Calculations on the (100) surface plane of Cu2Sb-type MnAlGe (space group P4/nmm, no. 129) (film thickness 7.7 Å) with PBE yield a DOS within ~0.2 eV of E_F of 0.633 states/eV per atom, a spin polarization near the Fermi level of -11.14 % and a maximum local spin moment of 2.587 Bohr magnetons.

With vdW-DF-C09, we obtain for a (001) film of MgHg2 (about 14 Å thick (on the ordered crystal's own axes)) a DOS within ~0.2 eV of E_F of 0.365 states/eV per atom.

Calculations on the (10-10) surface plane of δ′-NbN (space group P6_3/mmc, no. 194) (film thickness 10.3 Å) with PW91 yield a DOS within ~0.2 eV of E_F of 0.520 states/eV per atom.

With r2SCAN, we obtain for the (11-20) surface plane of rhombohedral V2CSi (space group R-3m, no. 166) (film thickness 7.2 Å) a DOS within ~0.2 eV of E_F of 0.837 states/eV per atom.

With PBEsol, we obtain for the (010) surface of TiIrSi2 (space group P21/m) (8.0 Å film) a DOS within ~0.2 eV of E_F of 0.622 states/eV per atom.

Calculations on the (11-20) surface plane of trigonal Si3C2Sn (space group P3m1, no. 156) (film thickness 7.0 Å) with PBEsol yield a DOS within ~0.2 eV of E_F of 0.179 states/eV per atom.

With r2SCAN, we obtain for a free-standing 2D crystal of trigonal NbSeTe (space group P-3m1, no. 164) (1 ML) a DOS within ~0.2 eV of E_F of 0.980 states/eV per atom.

With PBE, we obtain for ZrTaSi4 (space group F222) a DOS within ~0.2 eV of E_F of 0.217 states/eV per atom.

Calculations on WMoN2 (space group Pnnm) with PBEsol yield a DOS within ~0.2 eV of E_F of 0.413 states/eV per atom.

Calculations on tetragonal ZrCuSiAs (space group P4/nmm, no. 129) with PBE yield a DOS within ~0.2 eV of E_F of 0.176 states/eV per atom.

Calculations on the (100) surface plane of C54-TiSi2 (film thickness 3.6 Å) with LDA yield a DOS within ~0.2 eV of E_F of 0.693 states/eV per atom.

With PBE, we obtain for the (001) surface plane of rocksalt SnAs (film thickness 14.3 Å) (remark: doubtful) a DOS within ~0.2 eV of E_F of 0.396 states/eV per atom.

Calculations on the (110) surface of CsCl-type LiAg (space group Pm-3m) (11.1 Å film) with PBEsol yield a DOS within ~0.2 eV of E_F of 0.304 states/eV per atom.

Calculations on the (100) surface plane of monoclinic Hf3CN2 (space group C2/m, no. 12) (film thickness 4.9 Å) with PBE yield a DOS within ~0.2 eV of E_F of 0.629 states/eV per atom.

With PBEsol, we obtain for the (10-10) surface plane of δ2-MoN (film thickness 10.0 Å) a DOS within ~0.2 eV of E_F of 0.743 states/eV per atom.

With LDA, we obtain for a (001) surface slab of YS (t ≈ 11 Å, outermost Y atoms replaced with La) a DOS within ~0.2 eV of E_F of 0.481 states/eV per atom.

Calculations on the (100) surface plane of tetragonal MoGeSi (space group I4mm, no. 107) (film thickness 11.4 Å) with LDA yield a DOS within ~0.2 eV of E_F of 0.578 states/eV per atom.

Calculations on the (11-20) surface plane of trigonal PdTeSe (space group P3m1, no. 156) (film thickness 9.8 Å) with LDA yield a DOS within ~0.2 eV of E_F of 0.305 states/eV per atom.

Calculations on the (001) surface plane of rutile-type RuO2 (film thickness 6.2 Å) with r2SCAN yield a DOS within ~0.2 eV of E_F of 0.557 states/eV per atom.

With LDA, we obtain for a (001) surface slab of MnSe (ca. 10 Å thick) a DOS within ~0.2 eV of E_F of 0.876 states/eV per atom, a spin polarization near the Fermi level of -36.83 % and a maximum local spin moment of 3.742 Bohr magnetons.

With PBE, we obtain for the (001) surface plane of MnP-type PtSi (film thickness 8.9 Å) a DOS within ~0.2 eV of E_F of 0.389 states/eV per atom.

With PBE, we obtain for bcc Fe (space group Im-3m, no. 229) a DOS within ~0.2 eV of E_F of 0.926 states/eV per atom, a Fermi velocity averaged over the Fermi surface of 4.214 10⁵ m/s, a spin polarization near the Fermi level of 45.61 % and a maximum local spin moment of 2.119 Bohr magnetons. Measurements on Fe (Im-3m) find an ordered moment of 2.2 μB (for Fe, by neutron scattering).

With PBEsol, we obtain for the (010) surface plane of orthorhombic IrCuGe2 (space group Pnnm, no. 58) (film thickness 9.8 Å) a DOS within ~0.2 eV of E_F of 0.550 states/eV per atom.

With r2SCAN, we obtain for the (100) surface plane of η2-AlCu (space group C2/m, no. 12) (film thickness 15.9 Å) a DOS within ~0.2 eV of E_F of 0.207 states/eV per atom.